Calculated properties

Within an estimate of Ce³⁺'s light (r²SCAN+U ΔSCF and a learned potential's force constants), Cl₄Lu₂S [P1̄] is found to have an estimated Stokes shift of Ce³⁺ of 0.28 eV and an estimated width of each of Ce³⁺'s two emission bands at 300 K of 205 meV.

Within GGA-PBEsol, CsLi17Nb18O36 [P-3] is found to have a shear modulus of 88 GPa and a Young's modulus of 215 GPa.

quadruple perovskite Cu₃Fe₄O₁₂Y [Im3̄] (element: O) was studied in r²SCAN+U, where its energy of a vacancy of O in a face equals -0.06 eV.

Ge₂Li₁₂S₅ [R3̄m] was studied in r²SCAN, where its shear modulus equals 33 GPa and its Young's modulus equals 80 GPa.

Within r²SCAN, Er2SiO5 [P21/c] is found to have an electronic permittivity of 3.49, a lowest optical vibration at Γ of 71 cm⁻¹ and a highest vibration at Γ, with the longitudinal shift of 1074 cm⁻¹.

Bi₂Li₈O₁₂PbZn [P2] was studied in G0W0 with spin-orbit coupling, where its calculated band gap equals 2.4 eV.

LiY4AlSi2 [I4/mcm] was studied in GGA-PBEsol, where its bulk modulus equals 64 GPa.

Within HSE, O₂₃PtW₈ [P1] is found to have a volume of 14 Å³ per atom.

Ni₁₈Pd₃Ta₇ [C2/m] was studied in r²SCAN, where its formation energy equals -0.3 eV per atom.

Within r²SCAN+U, Na15W4O20 [P-1] (remark: the magnetic order is undecided) is found to have a largest atomic moment of 0.60 μB.

CrO(PO4) [Pnma] was studied in r²SCAN, where its shear modulus equals 33 GPa and its Young's modulus equals 77 GPa.

Ba₃N₃₉Na₆Zr₂₆ [P3] was studied in r²SCAN, where its formation energy equals -1.6 eV per atom.

Ba3Sb2O8 [R-3m] was studied in HSE, where its calculated band gap equals 4.7 eV.

Within r²SCAN+rVV10, Cl₄HgLi₂ [Fd3̄m] is found to have a formation energy of -1.6 eV per atom.

Within r²SCAN, C38-type AlGeMn is found to have a shear modulus of 72 GPa and a Young's modulus of 177 GPa.

IrPt₃Sb₄ [P3̄m1] was studied in r²SCAN, where its volume equals 21 Å³ per atom.